First-principles data

| crystal | symmetry | case | method | remark | result | experimental value |
|---|---|---|---|---|---|---|
| rutile MoO2 | P42/mnm | (001) surface, 6.3 Å film | RPBE | doubtful: it includes the strain energy of another functional's geometry | γ_surf 0.75 J/m^2 | - |
| wurtzite ZnO | P63mc | (10-10) surface, 8.4 Å film | HSE06@PBE | - | ionization potential (IP) 7.34 eV | ionisation energy 7.82 eV ((10-10) face) |
| Ru3Ga | I4/mmm | (100) surface, 5.6 Å film | DFT-LDA | doubtful: it includes the strain energy of another functional's geometry | γ_surf 2.93 J/m^2 | - |
| Sn2SiGe3 | P3m1 | Sb substituting for Ge (next to 1 Si and 3 Sn), 1 in 12 | r2SCAN+SOC | - | density of states within about 0.4 eV of the Fermi energy 0.148 states/eV per atom | - |
| (010) gamma-CsPbI3 surface | - | 7.3 Å film | HSEsol | - | computed E_g 3.46 eV | - |
| alpha-TiCl3 | - | - | PBE+D3(BJ) | - | density of states within about 0.4 eV of the Fermi energy 0.618 states/eV per atom; spin polarisation of the electronic states near the Fermi level 93.52 %; max. atomic spin moment m_s 0.757 μ_B | - |
| (11-20) CoNi2Si6 surface | P-3m1 | 7.6 Å film | WC | - | E_vac − E_F 4.80 eV | - |
| Ta3SiC4 | P-43m | - | MACE-MPA-0 (machine-learned potential) | - | Voigt–Reuss–Hill shear modulus 49.47 GPa; VRH Young's modulus 135.8 GPa; maximum zone-centre vibrational frequency of the computational cell 605.6 cm⁻¹; SiC–TaC mixing energy (F-43m endmembers as reference) 182.6 meV atom⁻¹; Poisson's ratio (Hill) 0.372; longitudinal sound velocity v_l (polycrystalline) 4.940 km/s | - |
| SnPt2Se6 | R-3 | neutral Sn-on-Se antisite, 36-atom cell, from the pure elements | r2SCAN meta-GGA | doubtful: it includes the strain energy of another functional's geometry | energy of formation 0.73 eV | - |
| W2HfSnS8 | C2/m | - | DFT (PBEsol) | - | average volume per atom 20.8 A^3/atom | - |
| (001) TiO2 surface | Pnma | 9.0 Å film | DFT (PBEsol) | - | γ_surf 0.79 J/m^2 | TiO2 (rutile, P42/mnm): mean surface energy 2.2 J/m² (surface enthalpy) |
| W2MoGeSi5 | Fmm2 | neutral Ge-on-W antisite, 27-atom cell | DFT (PBEsol) | - | density of states within about 0.4 eV of the Fermi energy 0.244 states/eV per atom | - |